DFT results

We ran DFT (PBEsol) on a two-dimensional crystal of AlB₃N₂P₂ and found that its ionisation energy is 5.30 eV.
When Sn3TeSSe4 (space group Cm) (on the lattice of Pt3TeSSe4) is calculated with DFT (r2SCAN), the N(E) within ~0.2 eV of EF is 0.245 states/eV per atom.
When MgCdZn₂O₄ (space group #156) (under uniaxial strain of +2% in the [11-20] direction) is calculated with DFT (PBE), the calculated bandgap is 0.57 eV.
When CoPt₃Ni₄Si₈ (space group #8) (under uniaxial strain of -1.5% in the [001] direction) is calculated with r²SCAN+rVV10, the volume per atom is 12.9 Å³/atom.
When TiCu (space group #187) is calculated with MACE-MPA-0 (machine-learned potential), the volume per atom is 14.5 Å³/atom. In experiments on TiCu (P4/mmm), the volume is 14.08 Å³/atom (diffraction).
When marcasite FeS₂ (space group #58) ((001) in-plane biaxial strain of +1.5%) is calculated with WC, the calculated bandgap is 0.70 eV.
When awaruite (Ni₃Fe) is calculated with DFT (r2SCAN), the N(E) within ~0.2 eV of EF is 0.608 states/eV per atom, the spin polarization around the Fermi energy is -56.97 %, the arithmetic mean of the Voigt and Reuss shear moduli is 103.5 GPa, the aggregate Young's modulus Y (VRH) is 266.7 GPa, the single-crystal elastic constant C11 is 294.7 GPa and the single-crystal elastic constant C12 is 167.1 GPa. In the lab, it shows a C11 of 246 GPa (298 K) and a C12 of 148 GPa (298 K).
When In₂GaAs₂Sb (space group #156) is calculated with DFT (PBEsol), the lattice parameter a is 4.308 Å, the lattice parameter c is 10.62 Å, the volumetric mass density is 5.556 g/cm³ and the average nearest-neighbor distance ⟨dNN⟩ is 2.585 Å.
When Ir₂NiSi₆ (space group #164) is calculated with DFT (PBE), the volumetric mass density is 7.538 g/cm³, the average nearest-neighbor distance ⟨dNN⟩ is 2.419 Å, the lattice parameter a is 3.987 Å, the lattice parameter c is 9.786 Å and the mean Ir-site bond distance (CN = 8) is 2.464 Å.
When NbMo₂ (space group #139) is calculated with PET-OMAD-S (machine-learned potential), the arithmetic mean of the Voigt and Reuss shear moduli is 79.21 GPa, the aggregate Young's modulus Y (VRH) is 212.6 GPa, the single-crystal elastic constant C11 is 376.4 GPa, the single-crystal elastic constant C12 is 147.1 GPa, the single-crystal elastic constant C13 is 151.0 GPa and the single-crystal elastic constant C33 is 362.7 GPa.
We ran DFT (PBEsol) on Ga₇AlP₂As₆ (space group #146) ((0001) in-plane biaxial strain of +2.4%) and found that its relative change in the (0001) interplanar spacing is -1.352 %.
When Sr₂AsF (space group #123) (-3% biaxial (001) strain at constant perpendicular cell length) is calculated with DFT (LDA), the E(ε) − E(0) is 24.79 meV per atom and the average in-plane normal stress (+ tensile, − compressive) is -5.776 GPa.
When InGa₃Al₂Sb₆ (space group #8) (under uniaxial strain of -2.4% in the [010] direction) is calculated with HSE06@PBE, the calculated minimum direct band gap is 0.791 eV.
We ran DFT (PBEsol) on ZnSiO3 (space group Imm2) and found that its calculated bandgap is 2.54 eV.
We ran GW (G0W0 from PBE) on KBBF (KBe₂BO₃F₂) and found that its calculated bandgap is 9.03 eV. When KBe2BO3F2 (R32) is measured, the optical gap is 8.45 eV (UV absorption edge).
We ran DFT (LDA) on Au4CuIn2Sn (space group Pmm2) (remark: doubtful: it includes the strain energy of another functional's geometry) and found that its ΔEf is -0.09 eV/atom.
When TiPtSiP (space group #129) is calculated with optB88-vdW, the N(E) within ~0.2 eV of EF is 0.475 states/eV per atom.
We ran DFT (PBE) on CsCl-type RuSi (space group #221) (under uniaxial strain of -3% in the [110] direction, other dimensions fixed) and found that its lowest optical-branch frequency at the BZ center (negative for an imaginary mode) is 210.5 1/cm.
When In₅AlP₄As₂ (space group #8) is calculated with MACE-MPA-0 (machine-learned potential), the Debye characteristic temperature from elastic data is 276.5 K.
We ran DFT (PBE) on La2PtAlSn2 (space group Imm2) (+2.4% biaxial strain in the (001) plane, other dimensions held) and found that its average nearest-neighbor distance ⟨dNN⟩ is 2.924 Å, its distance from tin to the closest atom in its first coordination shell is 2.648 Å and its distance from tin to the furthest atom in its first coordination sphere is 2.685 Å.
We ran rVV10 on rock-salt BN and found that its arithmetic mean of the Voigt and Reuss shear moduli is 276.8 GPa, its aggregate Young's modulus Y (VRH) is 658.7 GPa, its relative total energy (P-6m2 phase taken as zero) is 1947 meV per atom and its Poisson's ratio from the Hill-averaged bulk and shear moduli is 0.190. Measurements on BN (cubic, F-43m) find a shear modulus of 405 GPa (polycrystal, 298 K) and a Poisson's ratio of 0.12. Measurements on BN (α, P63/mmc) find a Young's modulus of 84.83 GPa (ceramic, 298 K, hot-pressed, parallel to pressing direction).
We ran SevenNet-0 (machine-learned potential) on TiNb₃Ru₄ (space group #123) (-3.6% biaxial (001) strain at constant perpendicular cell length) and found that its E(ε) − E(0) is 63.36 meV per atom and its average in-plane normal stress (+ tensile, − compressive) is -19.01 GPa.
We ran DFT (PBE) on Cu2Co3 (space group P-3m1) (on the lattice of Cu2Al3) and found that its N(E) within ~0.2 eV of EF is 1.506 states/eV per atom, its spin polarization around the Fermi energy is -77.86 %, its max. atomic spin moment ms is 1.875 μ_B, its direction-averaged Drude plasma frequency is 4.931 eV, its Drude plasma frequency for light polarized in the basal plane is 4.956 eV and its Drude plasma energy ħω_p along the c axis is 4.881 eV.
When Zr₂TiGeO₈ (space group #8) (P = 15 GPa) is calculated with DFT (r2SCAN) (remark: doubtful), the CBM effective mass is 3.05 m₀.
We ran DFT (PBE) on AlAs (space group #216) (lattice fixed to that of AlP) (remark: without LO-TO splitting) and found that its highest Γ-point phonon frequency is 398 1/cm. As measured, unstrained AlAs (zinc blende, F-43m) has a highest zone-centre phonon of 363 cm⁻¹ (Raman).
We ran SCAN on BaCaF₄ (space group #166) and found that its calculated minimum direct band gap is 7.309 eV.
When TaCo₂Sn (space group #225) is calculated with DFT (PBEsol), the volume per atom is 14.0 Å³/atom.
When VPtS2Se2 (space group P2/m) is calculated with PBE+D3(BJ), the net magnetic moment μ is 0.19 μB/atom.
When Ba₂La₂MnO₆ (space group #139) (under uniaxial strain of -1% in the [110] direction) is calculated with DFT (PBEsol), the lattice parameter a is 3.764 Å, the lattice parameter c is 25.44 Å, the volumetric mass density is 6.481 g/cm³, the average nearest-neighbor distance ⟨dNN⟩ is 2.262 Å, the distance from manganese to the closest atom in its first coordination shell is 1.882 Å and the distance from manganese to the furthest atom in its first coordination sphere is 1.882 Å.
We ran DFT (PBE) on Hf₃Zr₄Ge (space group #25) and found that its N(E) within ~0.2 eV of EF is 0.996 states/eV per atom.
When Mg₆CdZnSe₈ (space group #65) is calculated with DFT (LDA), the calculated bandgap is 0.19 eV.
When ScB₂N₃ (space group #194) (lattice fixed to that of AlB₂N₃) is calculated with rev-vdW-DF2, the N(E) within ~0.4 eV of EF is 0.224 states/eV per atom.